| crystal | space group | method | result | observed |
|---|---|---|---|---|
| Hf3 Sb3 Ti2 | P63/mcm | DFT (r2SCAN) | interband imaginary permittivity ε″ at 0.5 eV 58; interband imaginary permittivity ε″ at 0.75 eV 39; interband imaginary permittivity ε″ at 1 eV 32; interband imaginary permittivity ε″ at 1.25 eV 28; interband imaginary permittivity ε″ at 1.5 eV 22; interband imaginary permittivity ε″ at 2 eV 18 | - |
| Cd1 O6 S1 Yb2 | P-1 | DFT (r2SCAN) | average Bader volume per Yb atom 14.2 Å³; average Bader volume per Cd atom 25.0 Å³; average Bader volume per S atom 3.4 Å³; average Bader volume per O atom 14.9 Å³ | - |
| beta-GaO(OH) | Pmn21 | r²SCAN + spin-orbit coupling | valence-band spin splitting Δv 8 meV; conduction band spin-splitting energy 0.00 meV | - |
| Ag2 Al2 Ge1 O6 | C2/m | hybrid DFT (HSE06) | calculated smallest direct band-gap energy Eg,dir 3.07 eV; calculated band gap with SOC 2.99 eV | - |
| La2NiPt3In2 | P3m1 | DFT (r2SCAN) | 5d-projected electron count per La site in the occupied bands 2.1; La 5d-band center vs. EF (occupied states) -2.75 eV; 4f-projected electron count per La site in the occupied bands 0.2; La 4f-band center vs. EF (occupied states) -2.21 eV; 3d-projected electron count per Ni site in the occupied bands 8.9; Ni 3d-band center vs. EF (occupied states) -1.39 eV | - |
| Au1 Ba2 Bi4 Pd3 | P-4m2 | r²SCAN+rVV10 | plasma frequency ωp 3.85 eV; rms band velocity at the Fermi level 5.84 ×10⁵ m/s; resistivity–mean free path product (ρλ) 20.4 ×10⁻¹⁶ Ω m²; lowest free-carrier plasma energy 2.69 eV; max. plasma freq. 4.32 eV; best-axis ρλ 16.7 ×10⁻¹⁶ Ω m² | - |
| Mg1 Pd8 Te2 | C2/m | DFT (r2SCAN) | N(EF) including spin-orbit coupling 0.39 per eV per atom | - |
| Ag7 Al2 Sr3 | R-3m | DFT (r2SCAN) | NN Ag–Al separation 2.67 Å; distance between nearest silver atoms 2.92 Å; NN Sr–Al separation 3.39 Å; NN Sr–Ag separation 3.41 Å | - |
| In1 Ni6 Ta1 | P4/mmm | DFT (r2SCAN) | bulk modulus B0 204 GPa | - |
| In2 Pd1 Pt2 Zn1 Zr3 | Amm2 | DFT (r2SCAN) | real part of the relative permittivity at 633 nm 4.1; imaginary permittivity ε″ at 633 nm 29 | - |
| Fe1 Ga1 Ni1 V1 | I-4m2 | DFT (r2SCAN) | formation energy per atom -0.24 eV atom⁻¹ | - |
| LiSb3O4Br2 | Amm2 | hybrid DFT (HSE06) | calculated smallest direct band-gap energy Eg,dir 3.50 eV; calculated band gap with SOC 2.43 eV; calculated Eg^dir (with SOC) 3.42 eV | - |
| Li3 O10 V5 | P-1 | r²SCAN+U | splitting between the top valence band and the next same-spin band 0.00 eV | - |
| TiCrC2 | P63/mmc | DFT (r2SCAN) | N(EF) 0.082 per eV per atom | - |
| Al2 O4 Sr1 | P6122 | DFT (r2SCAN) | mean atomic volume 13.7 Å³/atom | Al2 O4 Sr1 (P21): volume = 13.71 Å³/atom (diffraction) |
| I3 O9 Tl2 | P-1 | DFT (r2SCAN) | mean atomic volume 17.6 Å³/atom | - |
| Rh1 Ru3 Sc4 | I4/mmm | DFT (r2SCAN) | real part of the relative permittivity at 633 nm 3.4; imaginary permittivity ε″ at 633 nm 9.7 | - |
| K1 S2 Tm1 | R-3m | r²SCAN shifted to the HSE06 gap | real part of the refractive index at 589 nm with the electric field perpendicular to c 2.26; n (E ∥ c, λ = 589 nm) 2.14 | - |
| Mo1 S2 Se4 W2 | P3m1 | hybrid DFT (HSE06) | calculated band gap Eg 1.10 eV | - |
| Zr3Ti3CoAs2 | P-62m | DFT (r2SCAN) | 4d-projected electron count per Zr site in the occupied bands 3.2; Zr 4d-band center vs. EF (occupied states) -1.99 eV; 3d-projected electron count per Ti site in the occupied bands 2.9; Ti 3d-band center vs. EF (occupied states) -1.40 eV; 3d-projected electron count per Co site in the occupied bands 7.8; Co 3d-band center vs. EF (occupied states) -2.11 eV | - |
| Ag1 Cl5 Cs1 Pu1 | C2/c | r²SCAN+rVV10 | volume magnetization μ0M 0.22 T | - |
| Na2 Pb2 Pd3 | R-3m | DFT (r2SCAN) | formation energy per atom -0.30 eV atom⁻¹ | - |
| As5 Ca8 Se1 | I-4 | r²SCAN+rVV10 | intensity reflection coefficient at 450 nm 36 %; intensity reflection coefficient at 550 nm 27 %; intensity reflection coefficient at 633 nm 22 %; intensity reflection coefficient at 650 nm 21 % | - |
| LaCrS3 | Pnma | DFT (r2SCAN) | m*_DOS (electrons) 0.61 m_0; conduction-band effective DOS at room temperature 1.2e+19 per cm³; gap to the next-higher conduction band in the same spin channel 0.31 eV; hole effective mass 0.53 m_0; mh* (DOS) 0.59 m_0; valence-band effective DOS at room temperature 1.1e+19 per cm³ | - |
| Ir1 Mg3 Y4 | P4/mmm | DFT (r2SCAN) | bare Drude plasma energy 3.50 eV; smallest eigenvalue of the unscreened plasma frequency tensor 3.09 eV; lowest plasmon excitation energy 11.74 eV; localized surface plasmon resonance quality factor −ε1/ε2 at 633 nm 0.19; solar absorptance of an opaque sample 43 %; luminous transmittance T_lum for a 10 nm thin film 34 % | - |
| I1 O2 Sb1 Sr1 | Cmcm | hybrid DFT (HSE06) | calculated smallest direct band-gap energy Eg,dir 3.90 eV; calculated band gap with SOC 3.55 eV; calculated Eg^dir (with SOC) 3.86 eV | - |
| In6 Pd1 Sr1 | P4/mmm | DFT (r2SCAN) | distance between nearest indium atoms 2.76 Å; NN Pd–In separation 2.81 Å; NN Sr–In separation 3.63 Å | - |
| Au3 Pb1 Pd4 | I4/mmm | DFT (r2SCAN) | N(EF) 0.39 per eV per atom | - |
| Mg3 O6 Os1 | R-3 | DFT (r2SCAN) | volume magnetization μ0M 0.22 T; spin polarization at EF 100 % | - |
| Hf6ZnGa | P4/mmm | DFT (r2SCAN) | modulus of the gallium nuclear quadrupole coupling e²Qq/h 0.264 MHz; highest NQR transition frequency for Ga 0.132 MHz | - |
| TiFeGe | I4/mmm | DFT (r2SCAN) | 4p-projected electron count per Ge site in the occupied bands 3.3; Ge 4p-band center vs. EF (occupied states) -3.38 eV | - |
| BiScSe | P4/nmm | r²SCAN+rVV10 | interband imaginary permittivity ε″ at 3 eV 6.8; interband imaginary permittivity ε″ at 5 eV 7.4 | - |